Simulation summary

crystal  space group  case  theory  remark  result  measured
ScCu3In2O6  C2/m  uniaxial strain ∥ [010]: +1.5%, transverse dimensions constant  PBEsol+U  doubtful  directionally averaged hole effective mass (harmonic mean) 2.723 mₑ  -
Zn6GaAl3O12  Cm  under biaxial strain of -1% in the (001) plane  DFT (PBEsol)  -  directionally averaged hole effective mass (harmonic mean) 1.216 mₑ; strain-induced change in total energy 1.704 meV per atom; average of the two in-plane principal stresses (tension taken as positive) -2.242 GPa  -
lanarkite-type Pb2MoO5  -  uniaxial strain ∥ [010]: +2%, transverse dimensions constant  DFT-LDA  -  directionally averaged hole effective mass (harmonic mean) 2.291 mₑ; strain-induced change in total energy 1.885 meV per atom; stress along the uniaxial loading direction (positive for tension) 1.844 GPa  -
BaMg2P2  P-3m1  under biaxial strain of +1.5% in the (0001) plane  WC  -  directionally averaged hole effective mass (harmonic mean) 0.338 mₑ; strain-induced change in total energy 3.662 meV per atom; average of the two in-plane principal stresses (tension taken as positive) 1.631 GPa  -
SnSi7Ge8  P-4m2  -  GLLB-SC  -  directionally averaged hole effective mass (harmonic mean) 0.163 mₑ  -
Be2ZnF6  C222  under biaxial strain of +1.6% in the (001) plane  DFT (PBEsol)  -  directionally averaged hole effective mass (harmonic mean) 3.803 mₑ; strain-induced change in total energy 0.957 meV per atom; average of the two in-plane principal stresses (tension taken as positive) 0.714 GPa  -
KLuS2  R-3m  P = 1 GPa  r2SCAN meta-GGA  -  directionally averaged hole effective mass (harmonic mean) 0.523 mₑ  -
chalcopyrite CuGaTe2  I-42d  -  DFT-LDA  doubtful: the gap is so narrow that the bands may be inverted  directionally averaged hole effective mass (harmonic mean) 0.073 mₑ  CuGaTe2 (I-42d): hole mass 0.65 m_e (powder, doped, 300 K, density-of-states mass from measured Seebeck and Hall data)
WMoO6  P2_1  -  PW91  doubtful  directionally averaged hole effective mass (harmonic mean) 1.563 mₑ  -
LiGe2N3  Cmc21  on the lattice of LiSi2N3  SCAN  -  directionally averaged hole effective mass (harmonic mean) 0.688 mₑ  -
ScBi2GaO6  R-3  -  mBJ  -  directionally averaged hole effective mass (harmonic mean) 2.622 mₑ  -
BaPbTi2O6  Amm2  -  r2SCAN meta-GGA  doubtful  directionally averaged hole effective mass (harmonic mean) 1.286 mₑ  -
SrSbFeMnO6  R3  -  DFT (PBE)  doubtful: the gap is so narrow that the bands may be inverted  directionally averaged hole effective mass (harmonic mean) 0.876 mₑ  -
ZnSiN2  P3m1  -  r2SCAN+D3(BJ)  -  directionally averaged hole effective mass (harmonic mean) 0.749 mₑ  -
Ca2BiTaO6  Pmm2  -  TPSS  doubtful  directionally averaged hole effective mass (harmonic mean) 1.214 mₑ  -
H4MnO2BrCl  Cm  uniaxial strain ε = +0.5% along [010]  r2SCAN meta-GGA  doubtful  directionally averaged hole effective mass (harmonic mean) 1.858 mₑ  -